First-principles data

- Sc6HgAlC2 (scandium mercury aluminum carbide) in P4/mmm, (001)-plane biaxial strain: -0.75%: DFT-PBEsol density of states within about 0.2 eV of the Fermi level 0.698 states/eV per atom, energy relative to the unstrained cell 1.623 meV/atom, mean in-plane stress, positive in tension -1.952 GPa
- intermetallic MnFe2Ni3 in C2/m, (100)-plane biaxial strain: -1.5%: DFT-PBEsol density of states within about 0.4 eV of the Fermi level 1.078 states/eV per atom, spin polarisation near the Fermi level 10.93 %, largest spin moment on one atom 2.451 μB, energy relative to the unstrained cell 4.859 meV/atom, mean in-plane stress, positive in tension -5.011 GPa
- tetragonal BaTiO3 in P4mm, -0.5% uniaxial strain along [100]: optB86b-vdW mean electron effective mass 0.63 m_e; vs experiment: unstrained BaTiO3 (P4mm): electron mass 6.5 m_e
- In4PAs2Sb in R3m, +2% biaxial strain in the (0001) plane: r2SCAN+D4 volume 29.9 Å³/atom
- Pb7 S6 Se1 in C2/m, uniaxially strained by +2% along [001], zero transverse strain: CHGNet 0.3.0 (machine-learned potential) energy relative to the unstrained cell 1.470 meV/atom, uniaxial stress, positive in tension 0.858 GPa
- B2NP in R3m: SevenNet-0 (machine-learned potential) bulk modulus 249 GPa
- Ge2 Sb1 Te5 Y1 in P3m1: DFT-PBE hole mass (harmonic mean over directions) 0.165 m_e
- intermetallic Cd7Pb in P4/mmm: DFT-PBEsol (remark: without LO-TO splitting) highest zone-center phonon frequency 118 cm-1
- Pt3 S6 Se2 Zr1 in P3m1: DFT-PBEsol (remark: doubtful) density of states within about 0.4 eV of the Fermi level 0.155 states/eV per atom
- α-lithium aluminate: LDA (VWN) hole mass (harmonic mean over directions) 1.759 m_e
- gamma-VH2 in Fm-3m: CHGNet 0.3.0 (machine-learned potential) (remark: without LO-TO splitting) highest zone-center phonon frequency 944 cm-1
- C5 Ge2 Si5 in Cm, under 4.5 GPa pressure: DFT-PBE lattice constant a 14.56 Å, lattice constant b 3.236 Å, lattice constant c 6.607 Å, density 3.791 g/cm³, mean distance to the nearest neighbour 1.875 Å, shortest distance from Ge to its first shell of neighbours 2.011 Å
- sodium ferrate(V) (Na3FeO4) in Pmn21, (001)-plane biaxial strain: -0.8%: DFT (LDA) lattice constant a 8.744 Å, lattice constant b 4.607 Å, lattice constant c 4.670 Å, density 3.333 g/cm³, mean distance to the nearest neighbour 1.911 Å, shortest distance from O to its first shell of neighbours 1.685 Å
- dicobalt silicide (Co2Si) in Fm-3m: PET-OMat-S (machine-learned potential) (remark: without LO-TO splitting) highest zone-center phonon frequency 416 cm-1
- wurtzite CuCl in P63mc, -0.8% uniaxial strain along [1-100]: r2SCAN+D3(BJ) volume 18.8 Å³/atom; vs experiment: unstrained CuCl (P63mc): volume 21.25 Å³/atom (diffraction)
- TiMoCu in F-43m, on the lattice of TiMoAl: WC calculated band gap 0.00 eV
- ordered Sn0.2Si0.8C in I-4m2, (100)-plane biaxial strain: -1.5%: GFN1-xTB (tight binding) volume 11.4 Å³/atom
- BaAlSiH in P3m1, +0.5% biaxial strain in the (0001) plane: HSE06@PBE calculated smallest direct gap 1.509 eV
- W3VSi8 (tungsten vanadium silicide) in P2/m: PET-OMAD-S (machine-learned potential) (remark: without LO-TO splitting) highest zone-center phonon frequency 423 cm-1
- anti-NiAs-type niobium nitride: DFT-PBEsol volume 10.6 Å³/atom; vs experiment: volume 10.55 Å³/atom (diffraction)
- Cd1 Cu1 Ge2 O6 in R3: DFT-PBE formation energy -1.25 eV/atom
- ordered InP0.5As0.5 in P-4m2, +1% strain applied along the [001] axis: DFT-PBEsol volume 26.8 Å³/atom
- GaAl2NAs2 in P3m1: PW91 calculated band gap 0.00 eV
- ordered Sn0.5Ge0.5O2 in Pnc2: DFT-PBE (remark: doubtful) hole mass (harmonic mean over directions) 2.203 m_e